Compound & Space group & System & Method & Remark & Result \\
\hline
CoNi3Si4 & Pm, no. 6 & - & r²SCAN & - & net moment 0.00 μB per atom \\
SrAl2S4 & Fddd & Y on Sr's site & the study of a defect in HSE06 (with r2SCAN's lattice and size correction) & - & defect's donor level by HSE06, below the conduction-band bottom 1.04 eV; defect's acceptor level by HSE06, above the valence-band top 4.64 eV; defect's deepest level by HSE06, from the nearer band edge 1.04 eV \\
cadmium thiogallate (CdGa2S4) & - & - & HSE & - & net moment 0.00 μB per atom \\
HfTiAl(11-20) surface & P63/mmc, no. 194 & slab: large & RPBE & - & adsorption energy of Cl by RPBE -2.532 eV \\
MgAl2Si2 & P-3m1 & - & HSE & - & calculated band gap 0.00 eV \\
CaTa2O6 & Pnma & - & a search for surface states (r2SCAN) & - & calculated semilocal surface band gap 3.45 eV \\
La2SbI2 & P-3m1, no. 164 & - & vdW-DF3-opt2 & - & density 5.63 g/cm³; energy above competing phases -21 meV/atom; states at Fermi level 0.39 per eV per atom \\
BaCuTe2 & P4/nmm, no. 129 & - & r2SCAN+rVV10 & - & bulk modulus 41 GPa \\
Cs2GeTe4 & Pnma, no. 62 & - & r2SCAN+rVV10 & - & calculated band gap 0.66 eV \\
Au2ZnAl & Fm-3m & - & r²SCAN & - & density 12.77 g/cm³; energy above competing phases 67 meV/atom; cohesive energy 3.23 eV/atom; states at Fermi level 0.22 per eV per atom \\
U2Co3Al9 & Cmcm, no. 63 & - & r²SCAN & - & volume 15.6 Å³ per atom \\
Ca32MnTi7N32 & P1, no. 1 & - & r2SCANh & the magnetic order is undecided & largest atomic moment 2.44 μB; magnetisation 0.03 T \\
Cu2MgSiSe2S2 & C2 & - & HSE06 with spin-orbit coupling where it matters, at 300 K & - & density-of-states mass of the holes in HSE06 1.15 mₑ \\
BaPd2In5 & Immm & (103) surface & r²SCAN & - & adsorption energy of whole H2S in r2SCAN -0.50 eV \\
D03 LaMg3(1 1 0) surface & - & - & r²SCAN & on (110), with the saddle 0.11 eV below the gas & barrier to splitting gaseous H2 in r2SCAN 0 eV \\
ordered Hf2.5Zr0.5C2(0 0 1) surface & C2/m, no. 12 & - & r²SCAN & - & work function 3.26 eV \\
AgPd2Se3(0001) surface & P-3m1, no. 164 & - & the study of adsorption in HSE06+D4 (starting from r2SCAN+rVV10's structures) & - & adsorption energy of O by HSE06+D4 2.56 eV; adsorption energy of S by HSE06+D4 0.65 eV; adsorption energy of O less that of S by HSE06+D4 1.911 eV \\
Ti5Si4 & Pnma, no. 62 & Yb at infinite dilution & r²SCAN & - & heat of solution of Yb -0.23 eV; heat of solution of Yb at saturation 0.56 eV; change of volume by one atom of Yb 10.3 Å³ \\
Ba4Sn3O10 & Cmce & - & r²SCAN & - & energy of formation -2.45 eV per atom \\
Ba3Zr2O7 & I4/mmm & - & HSE & - & complexity factor of the electrons in HSE06 2.8; electron mass in HSE06, in the lightest direction 0.36 mₑ; least vertical distance from the electrons' band to the next, near its edge, in HSE06 0.16 eV; assured complexity factor of the electrons in HSE06 2.8; assured density-of-states mass of the electrons in HSE06 1.05 mₑ; least vertical distance from the electrons' band to the next, near its edge, in HSE06, up to 5 eV 0.16 eV \\
NaSr2O & Cmme, no. 67 & - & r²SCAN & - & calculated band gap 0.00 eV \\
8H-zinc(II) sulfide & - & - & a hybrid's calculation of manganese's light (HSE06 ΔSCF on r2SCAN+U's structure, scaled to measurement) & - & energy of Mn²⁺'s emission 2.1 eV \\
NbFeAl & Amm2, no. 38 & - & r²SCAN & 31% if the elements aren't told apart & share of the equilibrium shape on its main form of face 22 % \\
CoCrTeO6 & P21212, no. 18 & - & r2SCAN+U+rVV10 & - & calculated band gap 1.31 eV \\